Computed values

At the PBEsol level, Hf2TiRh9 (P-3m1, #164) shows a computed band gap of 0.00 eV. According to HSE06, Hg2Ga2S3Se (Cm) (on the lattice of In2Ga2S3Se) has a computed band gap of 0.00 eV. According to PBEsol, PtS (P42/mmc) (-2.4% biaxial strain in the (110) plane) has a computed band gap of 0.57 eV. As measured, unstrained PtS (P42/mmc) has an optical gap of 1.4 eV (at an unstated temperature, by diffuse reflectance). According to HSE06, TaNb3BiN3 (Cm, #8) has a computed band gap of 0.00 eV. At the HSE06 level, Ba2Mg2As2O (I4/mmm, #139) shows a computed band gap of 0.91 eV. At the HSE06 level, BaClBr (P4/nmm, #129) shows a computed band gap of 5.81 eV. According to HSE06, CaAuAgGe2 (I-4m2) (on the lattice of CaAuCuGe2) has a computed band gap of 0.00 eV. According to r²SCAN, AgPt5 (P4/mmm, #123) (cell parameters taken from AgAl5) has a computed band gap of 0.00 eV. According to r2SCAN+D3(BJ), GeP (R3m) has a computed band gap of 0.00 eV. In experiments on GeP (C2/m), the band gap is 0.9 eV. According to TASK, CIN (R3m, #160) (pressurized to 1 GPa) has a computed band gap of 5.34 eV. At the AM05 level, CaLi2 (Fd-3m, #227) shows a computed band gap of 0.00 eV. According to Hartree-Fock, In2GaAl3N6 (P3m1, #156) has a computed band gap of 8.91 eV. At the B1WC level, Cs2CaCd2S4 (C2/m, #12) shows a computed band gap of 2.94 eV. According to HSE06, ordered PbSnSeTe0.5S0.5 (Cm, #8) has a computed band gap of 0.58 eV. At the HSE06 level, K2AgLiTeSe (I212121, #24) shows a computed band gap of 2.08 eV. According to HSE06, SrCa2S3 (P-3m1, #164) has a computed band gap of 3.41 eV. According to HISS, ZrTi2VGe2 (P4mm, #99) has a computed band gap of 0.00 eV. According to TM, NbVCo2Sb2 (P-4m2) has a computed band gap of 0.00 eV. At the HSE06 level, K2SbO3F (I4mm) shows a computed band gap of 2.74 eV. At the DD-RSH-CAM level, BaTe (Pm-3m, #221) (-1.5% (001) biaxial strain, out-of-plane dimension fixed) shows a computed band gap of 1.42 eV. At the PBEsol level, Zr8MgAl (P4/m, #83) shows a computed band gap of 0.00 eV. According to HSE06, ZnTiN2 (I-42d, #122) (+4.5% equibiaxial strain in (001)) has a computed band gap of 2.93 eV. According to HSE06, Ba3TaNbO8 (R3m, #160) has a computed band gap of 6.10 eV. At the optB88-vdW level, ordered W0.75Mo0.25Se2 (P-6m2, #187) (+1.2% equibiaxial strain in (0001)) shows a computed band gap of 0.76 eV.